Simulation summary

Formula & Space group & System & experiment & Functional & Remark & Result \\
\hline
ordered PbSe$_{0.5}$Te$_{0.5}$ & P3m1 & at 0.5 GPa & - & r2SCAN & without LO-TO splitting & top optical phonon 141 cm⁻¹ \\
intermetallic NbRh$_2$ & P6$_3$/mmc & - & - & PBEsol & - & volume 14.9 Å³ per atom \\
hcp elemental magnesium & P6$_3$/mmc & uniaxial [11$\bar{2}$0] strain of -2.4% & unstrained Mg (hexagonal, P63/mmc): resistivity 4.45 μΩ cm (298 K) & PBEsol & - & resistivity at 300 K 3.7 μΩ cm \\
Ca2TeH2 & I4/mmm & - & - & r2SCAN & - & lattice constant a 3.961 Å; lattice constant c 12.13 Å; density 3.662 g/cm³; mean distance to the nearest neighbour 2.527 Å \\
pyrochlore Lu$_2$V$_2$O$_7$ & - & - & net moment 0.176 μB/atom (at 5 K, by magnetisation measurements, on a polycrystal) & r2SCAN+D3(BJ) & - & net moment 0.18 μB per atom \\
Pb$_2$GeTe$_2$F$_2$ & P$\bar{4}$m2 & - & - & BLYP & - & energy of formation -1.17 eV per atom \\
TaMoSi$_3$C$_5$ & R3m & - & - & HSE06 & - & energy of formation 0.13 eV per atom \\
Sr$_4$Sb$_2$O & I4mm & - & - & HSE06 & - & theoretical band gap 1.58 eV \\
intermetallic CaPt$_4$Ag & F$\bar{4}$3m & - & - & r2SCAN & - & lattice constant a 7.537 Å; density 14.40 g/cm³; mean distance to the nearest neighbour 2.816 Å \\
K2CdSiSe4 & I-42m & - & - & rSCAN & - & mean electron mass 0.24 electron masses \\
intermetallic Mn$_3$CoNi$_2$ & Pmmm & - & - & PBEsol & not the ground state & volume 10.4 Å³ per atom \\
intermetallic Ti$_2$Mo$_2$Rh & I4/mmm & - & - & PBEsol & - & energy of formation -0.48 eV per atom \\
ditantalum carbide & R$\bar{3}$m & with the lattice vectors of Zr$_2$C & - & r2SCAN & - & density of states within about 0.2 eV of the Fermi level 0.528 states/eV per atom; mean Fermi velocity 2.823 10⁵ m/s; Drude plasma energy (mean over directions) 2.283 eV; Drude plasma energy (in the basal plane) 2.241 eV; resistivity times mean free path, ρλ (mean over directions) 26.88 10⁻¹⁶ Ω m²; resistivity times mean free path, ρλ (in the basal plane) 31.36 10⁻¹⁶ Ω m² \\
delta-AuSn & P6$_3$/mmc & - & - & r2SCAN & - & density of states within about 0.2 eV of the Fermi level 0.311 states/eV per atom; mean Fermi velocity 11.87 10⁵ m/s \\
PbAs$_2$Te$_4$ & R$\bar{3}$m & - & - & LAK & - & theoretical smallest direct gap 0.751 eV \\
MgInBr2Cl & P4/mmm & - & - & SevenNet-0 (machine-learned potential) & - & lowest optical phonon at the zone centre (negative if imaginary) -48.21 cm⁻¹ \\